Simulation summary

Within DD-RSH-CAM, Ga2AlN3 (P3m1) is found to have a computed Eg of 4.15 eV. Experimentally, Ga2AlN3 (alloy, P63mc) has a band gap of 4.09 eV (film, photoluminescence peak).
Within r2SCAN, SrCaAuCu (Amm2) is found to have a heat of formation of -0.46 eV per atom.
Within PBEsol, Sc2MnNi2Sn (P-3m1) is found to have a heat of formation of -0.37 eV per atom.
SnS2 (I4/mmm) was studied in rVV10, where its atomic volume equals 21.7 Å3/atom.
ordered Mg0.25Cd0.75Te (I-42m) was studied in HSEsol, where its computed lowest direct bandgap equals 1.811 eV.
Within HSE06, TiWAl (I4mm) is found to have a computed Eg of 0.00 eV.
Within PBEsol, In2SnS (I-42d) (biaxial ε∥ = -0.75%, (001) plane) is found to have a lowest q = 0 optical phonon frequency ν_opt (minus sign if imaginary) of 36.15 cm-1.
Ti4InMgC2 (P-6m2) was studied in PET-MAD-S 1.6 (machine-learned potential), where its heat of formation equals -0.71 eV per atom.
Within r2SCAN, RbMgBi (P4/nmm) (biaxial ε∥ = -2.25%, (110) plane) (remark: without LO-TO splitting) is found to have a highest optical phonon frequency at Γ of 249 cm-1.
Within r2SCAN, RbIrTe2 (P63/mmc) is found to have a lowest q = 0 optical phonon frequency ν_opt (minus sign if imaginary) of 24.47 cm-1, an orientationally averaged electronic relative permittivity εr,∞ of 10.66 and a n∞ (orientational average) of 3.265.
Within PBEsol, L12 CrNi3 (Pm-3m) is found to have an atomic volume of 10.7 Å3/atom.
Within PBEsol, MoN2 (P-6m2) (at p = 10 GPa) is found to have an atomic volume of 9.0 Å3/atom.
GeBiSe3 (R-3) was studied in PET-OMat-S+D3(BJ) (machine-learned potential) (remark: without LO-TO splitting), where its highest optical phonon frequency at Γ equals 307 cm-1.
ordered CsKCdTe1.5Se0.5 (C2) was studied in PBEsol, where its heat of formation equals -0.71 eV per atom.
HfMgAl2 (P4/mmm) (keeping the HfZnAl2 lattice) was studied in r2SCAN, where its mean density of states in a window of roughly ±0.2 eV centred on EF equals 0.245 states/eV per atom, its mean magnitude of the group velocity on the Fermi surface equals 8.086 10⁵ m/s, its polarization-averaged intraband plasma energy equals 5.540 eV, its intraband plasma frequency ωp (E ∥ ab) equals 5.454 eV, its bare c-axis plasma frequency ωp,c equals 5.708 eV and its ρ × λ (directional average) equals 15.21 10⁻¹⁶ Ω m².
delafossite PdCoO2 was studied in LDA, where its atomic volume equals 9.8 Å3/atom.
Within GFN1-xTB (tight binding), ordered Nb0.875Ta0.125 (I4/mmm) is found to have a lowest q = 0 optical phonon frequency ν_opt (minus sign if imaginary) of 93.72 cm-1.
Within LDA, Sn3SeS5 (R3) (-2.25% uniaxial strain along [11-20]) is found to have an atomic volume of 21.8 Å3/atom.
Within HISS, Sr2Bi2Se7 (Imma) is found to have a mean density of states in a window of roughly ±0.4 eV centred on EF of 0.209 states/eV per atom.
Within PBEsol, Ta2NbWRu2 (Cmmm) (uniaxial strain ε = -1.5% along [001]) (remark: without LO-TO splitting) is found to have a highest optical phonon frequency at Γ of 242 cm-1.
Y2In2SeS5 (Cm) was studied in r²SCAN+D3(BJ)-ATM, where its atomic volume equals 26.0 Å3/atom.
Within r2SCAN, Mo3HfCN3 (P4mm) (keeping the Ti3HfCN3 lattice) is found to have an average nearest-neighbour interatomic distance of 2.129 Å and a ⟨d⟩ from the Mo site to its 6 NNs of 2.183 Å.
Na2NiO2 (P-3m1) was studied in PBEsol, where its bulk elastic modulus equals 40 GPa.
PN (P1) was studied in rev-vdW-DF2, where its atomic volume equals 20.5 Å3/atom.
Within HSE06, Rb2SeF6 (Fm-3m) is found to have a computed Eg of 5.71 eV.
ordered Mg0.5Zn0.5S (Pna2_1) (biaxial ε∥ = +1%, (001) plane) was studied in r2SCAN, where its atomic volume equals 21.4 Å3/atom.
Within MACE-MPA-0 (machine-learned potential), PdNiCuAl (I-4m2) is found to have a bulk elastic modulus of 154 GPa.
CuBOSe (Cc) (at 3 GPa) was studied in PBEsol, where its static εr equals 14.4.
Within r2SCAN, SrZn2Cl6 (C2/m) is found to have a heat of formation of -1.80 eV per atom.
Within LDA, CaCoMnGe2 (I-4m2) is found to have a mean density of states in a window of roughly ±0.2 eV centred on EF of 0.745 states/eV per atom, a DOS spin polarization near EF of -48.55 % and a largest on-site spin moment of 1.989 μ_B.
CoNiCuAl2 (P3m1) was studied in EAM (force field) (remark: without LO-TO splitting), where its highest optical phonon frequency at Γ equals 330 cm-1.
Mn2IrIn (F-43m) was studied in r2SCAN (remark: not the ground state), where its mean density of states in a window of roughly ±0.2 eV centred on EF equals 0.283 states/eV per atom, its mean magnitude of the group velocity on the Fermi surface equals 6.329 10⁵ m/s, its DOS spin polarization near EF equals 42.33 % and its largest on-site spin moment equals 4.101 μ_B.